First-principles data

Within r2SCAN+rVV10, HfSn2Se4 (space group R-3m, #166) is found to have an atomic volume of 28.2 Å³/atom.
Within r2SCAN+rVV10, ZnAs2O4 (space group P21/c) is found to have an atomic volume of 14.1 Å³/atom. When it is measured, the volume is 14.33 Å³/atom (diffraction).